We ran HSE06 hybrid DFT on Cu2SiS3 [Cmc21] (+2% uniaxial strain along [100]) and found that its volume is 18.0 Å^3/atom. We ran PET-MAD-S 1.6 (machine-learned potential) on Ir (iridium) (under uniaxial strain of +0.8% in the [110] direction) and found that its volume is 14.4 Å^3/atom. Experiment gives unstrained Ir (Fm-3m) a volume of 14.15 Å³/atom (diffraction). When Ga3AlP3Sb [#160] is calculated with HISS, the volume is 22.0 Å^3/atom. We ran PET-OMAD-S (machine-learned potential) on CaTl2Te4 [#66] and found that its volume is 33.2 Å^3/atom. We ran r2SCAN meta-GGA on Ru7Cu [#35] and found that its volume is 13.3 Å^3/atom. We ran rev-vdW-DF2 on TeS2 (tellurium disulfide) [#164] (ε_biax = -3% in the (0001) plane) and found that its volume is 23.6 Å^3/atom. We ran HSE06 hybrid DFT on Nb5Ru [#65] and found that its volume is 16.9 Å^3/atom. We ran BEEF-vdW on Au2Cu [#139] and found that its volume is 16.6 Å^3/atom. We ran HSE03 on SrPd2In5 [#71] and found that its volume is 23.8 Å^3/atom. When CrTe2 (chromium ditelluride) [#205] is calculated with TM, the volume is 23.1 Å^3/atom. We ran r2SCAN+D3(BJ) on CuSiS3 [#51] and found that its volume is 20.2 Å^3/atom. We ran SevenNet-0 (machine-learned potential) on Zr2VWCo2Si4 [#21] and found that its volume is 14.9 Å^3/atom. When Mg4IrCuGe2 [P-6m2] is calculated with r2SCAN+SOC, the volume is 17.2 Å^3/atom. We ran r2SCAN+D3(BJ)-ATM on KCuTe [#63] and found that its volume is 39.8 Å^3/atom. As measured, KCuTe (P63/mmc) has a volume of 28.57 Å³/atom (diffraction). When Mg2SSe [#122] is calculated with PET-OMat-S (machine-learned potential), the volume is 25.0 Å^3/atom. We ran r2SCAN meta-GGA on RbLi2SbBr6 [R-3] (-1.6% biaxial strain in the (0001) plane) and found that its volume is 33.9 Å^3/atom. We ran r2SCAN meta-GGA on β1-Cu3Al [#225] (under uniaxial strain of -0.75% in the [111] direction) and found that its volume is 12.0 Å^3/atom. When Au2CdSiTe4 [I-42m] is calculated with r2SCAN+D3(BJ), the volume is 30.3 Å^3/atom. When Ca2CdO3 [#71] is calculated with SevenNet-0 (machine-learned potential), the volume is 14.0 Å^3/atom. We ran HSE06 hybrid DFT on α-VIr (under uniaxial strain of -1% in the [100] direction) and found that its volume is 13.4 Å^3/atom. Measurements on unstrained VIr (Cmmm) find a volume of 13.67 Å³/atom (diffraction). When LaNbAl4 [#216] is calculated with MACE-MPA-0 (machine-learned potential), the volume is 18.7 Å^3/atom. We ran MACE-MPA-0 (machine-learned potential) on Ta2Tl [#139] and found that its volume is 18.9 Å^3/atom. We ran r2SCAN+D3(BJ)+SOC on CuO (copper monoxide) [#62] and found that its volume is 9.8 Å^3/atom. Experimentally, CuO (C2/c) has a volume of 10.11 Å³/atom (diffraction). We ran r2SCAN+D3(BJ) on InSb3SeTe5 [#160] and found that its volume is 31.4 Å^3/atom. When VCrNi8 [#83] is calculated with r2SCAN meta-GGA, the volume is 10.6 Å^3/atom. When Zn6Te5S [Cm] (-1% biaxial strain in the (001) plane) is calculated with HSE06+D3(BJ), the volume is 25.1 Å^3/atom. When CaBi2S4 [#166] is calculated with BEEF-vdW, the volume is 27.3 Å^3/atom. When Mg2AgZn2Hg [#12] is calculated with HSEsol, the volume is 18.0 Å^3/atom. We ran r2SCAN meta-GGA on ZnNi2V2O8 [#64] and found that its volume is 10.7 Å^3/atom. We ran DFT (PBEsol) on Hf6Mo3TlIn2 [Cmmm] and found that its volume is 19.5 Å^3/atom. We ran r2SCAN meta-GGA on SnSi3O8 [#65] and found that its volume is 8.8 Å^3/atom. When Pb4SnSTe4 [#166] is calculated with PET-OMat-S (machine-learned potential), the volume is 33.1 Å^3/atom.